Calculated properties

formula, symmetry, case, method, remark, result, experiment
Ti₃NO₃, R-3m, -, PBEsol, -, cell volume per atom 10.7 Å³/atom, -
AuCuSn2, R3, "+2% biaxial strain in the (0001) plane, other dimensions held", RPBE, -, electronic density of states near the Fermi level (within about 0.4 eV) 0.412 states/eV per atom; strain-induced change in total energy 7.846 meV per atom; mean in-plane normal stress in the tension-positive convention 2.451 GPa, -
MgCd2Se3, P21, -0.5% uniaxial strain along [010], r2SCAN, -, average electron effective mass 0.15 mₑ, -
NbFe₆Ge₆, P6/mmm, spin-restricted, PBE, -, cell volume per atom 13.1 Å³/atom, NbFe6Ge6 (P6/mmm): volume = 13.40 Å³/atom (diffraction)
YCd₃, Fm-3m, at 1 GPa, r²SCAN+rVV10, -, cell volume per atom 22.0 Å³/atom, YCd3 (Fm-3m) at ambient pressure: volume = 25.45 Å³/atom (diffraction)
Cs2Zn3ZrF12, R-3m, -, MS2, -, calculated lowest direct bandgap 3.961 eV, -
In₂Al₈P₅Sb₅, Cm, uniaxial strain ∥ [010]: +1.5%, HSE06@PBE, -, calculated lowest direct bandgap 1.192 eV, -
ZnHgSeTe, P3m1, -, PBE, -, cell volume per atom 30.0 Å³/atom, -
Pt₃S₄, Fd-3m, -, PBEsol, without LO-TO splitting, top zone-centre optical mode 436 cm^-1, -
AlNbN₂Br₂, Pm, "(100) in-plane biaxial strain of +1%, no out-of-plane cell relaxation", PBE+D3(BJ), -, calculated E_gap 1.13 eV, -
CdI2-type PtSe₂, -, (0001) in-plane biaxial strain of +1.5%, r2SCAN, -, calculated E_gap 0.00 eV, "PtSe2 (1T, P-3m1): band gap = 0.62 eV (film, bilayer, scanning tunneling spectroscopy)"
Ni₂MgGe, Fm-3m, -, PBE, -, E_form -0.20 eV per atom, -